crystal; space group; system; theory; remark; result; experiment
V3Al2C2N3; R3m; -; DFT (LDA); -; calculated VBM–CBM gap 0.00 eV; -
GeClBr; C2/m; at a pressure of 6 GPa; rev-vdW-DF2; -; calculated VBM–CBM gap 1.95 eV; -
ordered ZnSe0.5Te0.5; Cm; -; DFT (r2SCAN); -; calculated VBM–CBM gap 1.00 eV; ZnSe0.5Te0.5 (alloy, F-43m): band gap = 2.12 eV
Cu2CrSiSe4; Pmn21; +3.6% biaxial strain in (100), no Poisson relaxation; vdW-DF2; -; calculated VBM–CBM gap 0.00 eV; -
Sc2Se; P63mc; -; SCAN; doubtful: it includes the strain energy of another functional's geometry; heat of formation -1.12 eV per atom; -
TiZrN2; C2/m; -; DFT (LDA); -; heat of formation -2.37 eV per atom; -
ordered TaRuSi0.5Ge0.5; Pm; -; MACE-MPA-0 (machine-learned potential); -; heat of formation -0.26 eV per atom; -
Mg4ScAg5; P4/mmm; -; DFT-PBEsol; -; D(E) averaged from about 0.2 eV below to about 0.2 eV above E_F 0.410 states/eV per atom; -
vysotskite (PdS); -; uniaxial strain ε = +1.2% along [100]; hybrid DFT (HSE06); -; calculated VBM–CBM gap 0.86 eV; PdS (P42/m): band gap = 1.6 eV (approximate, n-type)
LN-type ZnTiO3; -; uniaxial strain ε = +2.4% along [0001]; DFT-PBEsol; -; atomic volume 10.3 Å³/atom; -
RhPtAgAl; F-43m; at 15 GPa; TM; -; "D(E) averaged from about 0.2 eV below to about 0.2 eV above E_F 0.564 states/eV per atom; mean carrier speed at the Fermi energy 4.511 10⁵ m/s"; -
BaTi2O5; Pnma; +1.6% [010] uniaxial strain, lateral dimensions fixed; hybrid DFT (HSE06); -; calculated VBM–CBM gap 4.43 eV; BaTi2O5 (C2): optical gap = 3.4 eV (roughly, at an unstated temperature, from the optical absorption edge, on a single crystal)
scheelite-type YVO4; -; -4.5% [001] uniaxial strain, lateral dimensions fixed; DFT-PBEsol; doubtful; directionally averaged hole effective mass (harmonic mean) 2.004 mₑ; -
AuSn4InSb4; P2; -; rev-vdW-DF2; doubtful: it includes the strain energy of another functional's geometry; heat of formation 0.13 eV per atom; -
Ba2MnO3; P-3m1; -; PBEsol+DMFT; -; calculated VBM–CBM gap 3.78 eV; -
PtPd3Ni4; I4/mmm; -; PET-OMat-S (machine-learned potential); -; "stiffness matrix element C44 105.7 GPa; Poisson's ratio (Hill) 0.331; polycrystalline P-wave velocity 4.867 km/s; aggregate shear-wave velocity V_S 2.449 km/s; θ_D from elastic constants 345.8 K"; -